Calculations on orthorhombic ScIr2AgB2 in Cmmm, orthorhombic with DFT-r2SCAN yield a mean atomic volume of 13.7 Å3/atom.
Calculations on tetragonal Ca2PtSe in P4/mmm, tetragonal with PET-MAD-S 1.6 (machine-learned potential) yield a mean atomic volume of 25.3 Å3/atom.
With SevenNet-l3i5 (machine-learned potential), we obtain for In4Sb3Se in Pmm2 a mean atomic volume of 28.9 Å3/atom.
With DFT-PBEsol, we obtain for tetragonal BaPdRhGe2 in I-4m2, tetragonal a mean atomic volume of 21.0 Å3/atom.
Calculations on monoclinic InAsS3 in C2/m, monoclinic with rVV10 yield a mean atomic volume of 23.5 Å3/atom.
Calculations on orthorhombic HfTaWMo in Cmm2, orthorhombic with AM05 yield a mean atomic volume of 16.9 Å3/atom.
When K3TaS4 (Pnma) is measured, the volume is 29.71 Å³/atom (293 K, diffraction). With DFT-r2SCAN, we obtain for cubic K3TaS4 in I-43m, cubic a mean atomic volume of 29.2 Å3/atom.
With PET-OMat-S (machine-learned potential), we obtain for trigonal Co2AlGe2 in P-3m1, trigonal (-2% (0001) biaxial strain) a mean atomic volume of 13.3 Å3/atom.
With r2SCAN+SOC, we obtain for trigonal SnSi6C in P3m1, trigonal a mean atomic volume of 19.2 Å3/atom.
With DFT-HSE06, we obtain for tetragonal ordered Al1.5Ga0.5PN in I4/mmm, tetragonal a mean atomic volume of 12.6 Å3/atom.
Calculations on tetragonal TaVCrRu in P4mm, tetragonal with BEEF-vdW yield a mean atomic volume of 14.3 Å3/atom.
With DFT-PBEsol, we obtain for orthorhombic Ga2AlPSb2 in Imm2, orthorhombic a mean atomic volume of 25.5 Å3/atom.
Calculations on orthorhombic PtAuCuZn in Pmmm, orthorhombic with rMS-RPBEl yield a mean atomic volume of 14.2 Å3/atom.
Calculations on BaScLiSSe2 in Cmcm with r2SCAN+D3(BJ)-ATM yield a mean atomic volume of 23.1 Å3/atom.
With OFR2, we obtain for tetragonal RuPb2 in I4/mcm, tetragonal (at p = 3 GPa) a mean atomic volume of 20.8 Å3/atom.
With r2SCAN+D3(BJ), we obtain for triclinic I8Br3Cl in P1, triclinic a mean atomic volume of 40.1 Å3/atom.